Calculations on NiIrO4 in Cmmm with PBE+U yield a highest spin moment of any atom of 1.710 μ_B.
With r2SCAN meta-GGA, we obtain for NiTl2NaF6 in Fm-3m a highest spin moment of any atom of 1.990 μ_B.
With DFT (PBE), we obtain for Hf2NbVGa12 in P4mm a highest spin moment of any atom of 1.240 μ_B.
Calculations on ZnFeLa in Pm with DFT (PBE) yield a highest spin moment of any atom of 2.160 μ_B.
With r2SCAN meta-GGA, we obtain for La2CrNiO6 in R-3 a highest spin moment of any atom of 1.910 μ_B.
Calculations on SnMnIn2Te4 in I-42m (ε_biax = +0.8% in the (001) plane) with DFT (PBEsol) yield a highest spin moment of any atom of 4.037 μ_B, a strain energy per atom of 0.466 meV atom⁻¹ and an average of the two in-plane principal stresses (tension taken as positive) of 0.357 GPa.
With r2SCAN meta-GGA, we obtain for Ti2NiAgF11 in C2/m a highest spin moment of any atom of 1.790 μ_B.
Calculations on CrCaF4 in I4/mcm (alternating spin-up and spin-down (101) planes) with DFT (PBEsol) yield a highest spin moment of any atom of 2.975 μ_B and an energy relative to the FM-initialized state of -1.42 meV per Cr atom.
Calculations on CrHgSr2S4 in P4/mmm (sheared by +3% between the [001] and [100] axes) with DFT (PBE) yield a highest spin moment of any atom of 3.663 μ_B.
In the lab, VNaO2 (C2/m) shows an ordered moment of 0.98 μB (powder, for V). Calculations on VNaO2 in C2/m with vdW-DF2 yield a highest spin moment of any atom of 1.596 μ_B.
With r2SCAN meta-GGA, we obtain for W2MnCsO8 in P-1 a highest spin moment of any atom of 3.710 μ_B.
With PBE+U, we obtain for Ni2LaCaO6 in Fm-3m a highest spin moment of any atom of 1.234 μ_B.
With HSE06 hybrid DFT, we obtain for CuRb4PBr3 in P-6m2 (remark: doubtful: the k-mesh, or the interpolation on it, may be too coarse) a highest spin moment of any atom of 0.000 μ_B.
Calculations on Gd2Fe21B6 in Fm-3m with PBE+U yield a highest spin moment of any atom of 7.070 μ_B.
Experiment gives FeF2 (P42/mnm) an ordered moment of 4 μB (for Fe, 23 K). Calculations on FeF2 in P42/mnm with mBJ yield a highest spin moment of any atom of 3.769 μ_B.
With HSE06 hybrid DFT, we obtain for Al2BiTiO6 in P4/mmm a highest spin moment of any atom of 0.896 μ_B.